| crystal | space group | system | method | remark | highest Γ-point phonon frequency [cm⁻¹] | observed |
|---|---|---|---|---|---|---|
| trigonal Hg$_6$S$_5$Te | P3m1, No. 156 | - | MACE-MPA-0 (machine-learned potential) | without LO-TO splitting | 253 | - |
| orthorhombic SiZrO$_4$ | Cmmm, No. 65 | - | PBEsol | without LO-TO splitting | 837 | SiZrO4 (zircon, tetragonal, I41/amd): highest zone-centre phonon = 1008 cm⁻¹ (Raman spectroscopy) |
| trigonal PbGeNAs | P3m1, No. 156 | - | PET-OMat-S (machine-learned potential) | without LO-TO splitting | 494 | - |
| SiSn | C2/c | +1% biaxial strain in the (001) plane, other dimensions held | MACE-MPA-0 (machine-learned potential) | without LO-TO splitting | 368 | - |
| tetragonal Mg$_2$PdZn | P4/mmm, No. 123 | - | PBEsol | without LO-TO splitting | 297 | - |
| rhombohedral AlVGe$_2$ | R3m, No. 160 | - | PET-MAD-S 1.6 (machine-learned potential) | without LO-TO splitting | 323 | - |
| CaF2-type PtGa$_2$ | - | -0.8% biaxial strain in the (001) plane | SevenNet-0 (machine-learned potential) | without LO-TO splitting | 140 | - |
| monoclinic Ca$_2$Ag$_3$Ga$_3$ | Pm, No. 6 | - | PET-OMat-S (machine-learned potential) | without LO-TO splitting | 190 | - |
| Ba4MgCdSn2 | R-3m | - | SevenNet-0 (machine-learned potential) | without LO-TO splitting | 106 | - |
| cubic perovskite strontium tin oxide | - | - | PBE | without LO-TO splitting | 653 | - |
| 4H-germanium | P6$_3$/mmc, No. 194 | +2.25% biaxial strain in the (0001) plane, other dimensions held | Tersoff (force field) | without LO-TO splitting | 317 | unstrained Ge (diamond, Fd-3m): highest zone-centre phonon = 300.7 cm⁻¹ (single crystal, 298 K, Raman scattering) |
| half-Heusler yttrium platinum bismuth | - | +2% uniaxial strain along [111] | PBE | without LO-TO splitting | 153 | - |